LAK predicts that Ti2W2Cu (Cm) has a calculated bandgap of 0.00 eV.
hybrid DFT (HSE06) predicts that hafnium silicate (HfSiO4) (C2) (under 3 GPa pressure) has a calculated bandgap of 6.68 eV. In the lab, HfSiO4 (amorphous) at ambient pressure shows a band gap of 6.0 eV.
MS2 gives K4CdP2 (R-3m) an orientationally averaged effective hole mass (harmonic average) of 2.425 m_e.
DFT (PBE) gives Zr2TiSiO8 (I-4m2) a softest optical mode frequency at q = 0 (negative if unstable) of 119.6 1/cm and an average high-frequency dielectric constant of 4.696.
mBJ predicts that CsNaNiF6 (F-43m) has a calculated minimum direct band gap of 4.143 eV.
WC gives T′-La2PdO4 (I4/mmm) (remark: doubtful) a DOS near EF (about ±0.2 eV) of 0.355 states/eV per atom.
DFT (PBEsol) gives ordered GeZr0.5Ti0.5O3 (Pmm2) a volume per atom of 13.1 Å3/atom.
PET-OMAD-S+D3(BJ) (machine-learned potential) predicts that zinc-blende CdSe (F-43m) has a volume per atom of 27.3 Å3/atom. Experimentally, CdSe (P63mc) has a volume of 28.05 Å³/atom (diffraction).
DFT (PBE) predicts that ordered HgTe0.5S0.5 (P-4m2) (cell parameters taken from Cd2TeS) has a softest optical mode frequency at q = 0 (negative if unstable) of 15.63 1/cm.
GFN1-xTB (tight binding) predicts that ordered W0.5Mo0.5S2 (Cm) (biaxially strained by -3.6% in the (100) plane, cell otherwise fixed) (remark: doubtful) has an effective mass of electrons of 0.74 m_e.
SevenNet-0+D3(BJ) (machine-learned potential) gives ordered Ge0.25Si0.75O2 (C2/m) (+0.5% isotropic strain within the (100) plane) a volume per atom of 8.3 Å3/atom.
DFT (PBEsol) predicts that Na6ZnSb2 (C2/m) has a DOS near EF (about ±0.2 eV) of 0.241 states/eV per atom.